Calculated properties

PBE run on wurtzite CdSe (P63mc) finished: elastic constant C33 = 74.96 GPa, elastic constant C44 = 12.86 GPa, Poisson's ratio from the Hill-averaged bulk and shear moduli = 0.352, polycrystalline longitudinal elastic wave velocity vl = 3.486 km s⁻¹, transverse sound velocity vt of the polycrystalline aggregate = 1.666 km s⁻¹, Debye characteristic temperature from elastic data = 180.3 K [measured: C33 = 81.7 GPa, C44 = 13 GPa, Poisson's ratio = 0.38 (polycrystal, 295 K, from pulse-echo speeds of sound), longitudinal speed of sound = 3.86 km/s (single crystal, 300 K, piezoelectrically active mode), transverse speed of sound = 1.54 km/s (300 K), Debye temperature = 180 K]
PET-MAD-S 1.6 (machine-learned potential) run on AlBi2Tl (P4/mmm) finished: min. optical phonon freq. at Γ (imag. as negative) = 23.65 cm^-1
PBEsol run on BaIn2Al2 (Imm2), +3.6% biaxial strain in the (001) plane, other dimensions held finished: average nearest-neighbour interatomic distance = 2.974 Å, min. Al–1NN distance = 2.760 Å, longest Al–X distance (X = first-shell neighbor) = 2.932 Å
r2SCAN run on C15 Al2Ca finished: DOS within ~0.2 eV of EF = 0.405 states/eV per atom
PBE run on Cd2Hg2O3S (P4/mmm) finished: formation energy = -0.74 eV atom⁻¹
SevenNet-l3i5 (machine-learned potential) run on MgO3Zn2 (P3m1), +1.5% (0001) biaxial strain finished: elastic strain energy = 3.322 meV/atom, mean in-plane stress (negative in compression) = 2.821 GPa
LDA run on arsenic pentafluoride (AsF5) (I4/m), -0.8% (001) biaxial strain finished: mean atomic volume = 11.7 Å3/atom [measured: unstrained AsF5 (P63/mmc): volume = 15.42 Å³/atom (diffraction)]
AM05 run on ordered Hf1.5Zr0.5N (Amm2), 15 GPa finished: DOS within ~0.2 eV of EF = 0.426 states/eV per atom
PBEsol run on KLiBi2O6 (R32), -1% uniaxial strain along [1-100] finished: calculated Eg^dir = 0.263 eV
PBEsol run on ordered NiGe0.5Si0.5 (Pmm2), uniaxial strain ∥ [100]: +1.5% finished: longest Ge–X distance (X = first-shell neighbor) = 2.776 Å, average strain perpendicular to the loading direction = -0.632 %
r2SCAN+D3(BJ) run on RuO4 (C2/c), +1.6% uniaxial strain along [001] finished: me* = 2.46 mₑ
PBE+SOC run on Al2PSb (P3m1) (remark: doubtful: the gap is so narrow that the bands may be crossed or inverted) finished: calculated E_gap = 0.06 eV
mBJ run on HfO8SiTi2 (Pmmm), 7.5 GPa finished: directional harmonic mean hole mass ⟨1/mh*⟩⁻¹ = 2.488 mₑ
GFN1-xTB (tight binding) run on ordered Ge0.5Si2.5N4 (Pm), uniaxial strain ∥ [010]: -3% finished: me* = 0.87 mₑ
r2SCAN+rVV10 run on Re2SeSn2Te7 (P3m1) finished: density ρ = 7.882 g/cc, average nearest-neighbour interatomic distance = 2.829 Å, lattice parameter along the a axis = 3.687 Å, unit cell dimension c = 28.32 Å, ⟨dNN⟩ (Sn site, 6-fold coordination) = 3.007 Å
MACE-MPA-0 (machine-learned potential) run on Cu2InLuO4 (P-3m1) finished: GH = 35.44 GPa, Young's modulus (Voigt–Reuss–Hill average) = 96.59 GPa, elastic constant C11 = 166.4 GPa, elastic constant C12 = 67.37 GPa, elastic constant C13 = 88.77 GPa, elastic constant C33 = 271.1 GPa